Simulation summary

| Formula | Symmetry | Method | Result | lab value |
|---|---|---|---|---|
| ZnCo7O8 | P3m1 | r²SCAN+U | computed smallest direct gap 1.26 eV | - |
| ordered PbTe0.5Se0.5 | R-3m | hybrid DFT (HSE06) | computed smallest direct gap 0.95 eV | PbTe0.5Se0.5 (alloy, Fm-3m): band gap = 0.3 eV (300 K, optical gap) |
| K2HgO2 | I4/mmm | hybrid DFT (HSE06) | computed smallest direct gap 3.75 eV; ρ 4.74 g/cm^3; energy relative to competing phases -228 meV per atom | - |
| RbInTeSe | Imm2 | hybrid DFT (HSE06) | computed smallest direct gap 1.26 eV | - |
| NaBeH3 | Pm-3m | hybrid DFT (HSE06) | computed smallest direct gap 4.98 eV | - |
| KRe3O2N4 | Cm | hybrid DFT (HSE06) | computed smallest direct gap 1.13 eV | - |
| monoclinic MnC2O4·2H2O | - | r²SCAN+U+rVV10 | computed smallest direct gap 2.57 eV | - |
| Cu3PSe3S | Pmn21 | hybrid DFT (HSE06) | computed smallest direct gap 1.46 eV | - |